DFT results

Compound & Space group & Case & experiment & Functional & Result \\
\hline
Al3N2As & P3m1 & - & - & SevenNet-0 (machine-learned potential) & shear modulus (Hill average) 41.84 GPa; Young's modulus (Hill average) 112.5 GPa; elastic constant C11 169.6 GPa; elastic constant C12 68.74 GPa; elastic constant C13 91.32 GPa; elastic constant C33 293.8 GPa \\
TiTaWSi6 & P2 & [001] axis strained uniaxially by -1.5% & - & PET-OMat-S (machine-learned potential) & volume 14 Å³ per atom \\
trilithium hexahydroaluminate & R-3 & [0001] axis strained uniaxially by +2% & - & AM05 & mean electron effective mass 0.62 electron masses \\
CdAgCu & Imma & ε_biax = +2% in the (010) plane, all other strains zero & - & PBEsol & mean distance to the nearest neighbour 2.705 Å; shortest distance from Cd to its first shell of neighbours 2.969 Å; longest distance from Cd to its first shell of neighbours 3.256 Å \\
MgZrCSe & P3m1 & - & - & HSE06@PBE & calculated band gap 1.7 eV \\
CaHfAs2 & R-3m & - & - & MACE-MPA-0 (machine-learned potential) & shear modulus (Hill average) 49.61 GPa; Young's modulus (Hill average) 121.2 GPa; elastic constant C11 136.2 GPa; elastic constant C12 33.45 GPa; elastic constant C13 47.01 GPa; elastic constant C33 124.9 GPa \\
Mn2Cu2GeSb & Pmm2 & under biaxial strain of +2% in the (100) plane & - & PET-OMat-S (machine-learned potential) & energy relative to the unstrained cell 4.413 meV/atom; mean in-plane stress, positive in tension 2.171 GPa \\
KCoO2 & I-4 & under biaxial strain of -0.75% in the (001) plane & unstrained KCoO2 (P4/nmm): volume = 14.36 Å³/atom (diffraction) & PET-OMat-S (machine-learned potential) & volume 16 Å³ per atom \\
B3 beryllium monosulfide & - & [001] axis strained uniaxially by -1% & unstrained BeS (F-43m): band gap = 5.5 eV & GW (G0W0 from LDA) & calculated band gap 4.5 eV \\
B2 ScPt & Pm-3m & - & - & SCAN & density of states within about 0.2 eV of the Fermi level 0.468 states/eV per atom; mean Fermi velocity 9.253 10⁵ m/s \\
Cu3Te2Se & P-6m2 & - & - & PBE & density of states within about 0.4 eV of the Fermi level 0.357 states/eV per atom \\
α-GeTe & R3m & +0.8% biaxial strain in the (0001) plane & - & WC & calculated smallest direct gap 0.539 eV \\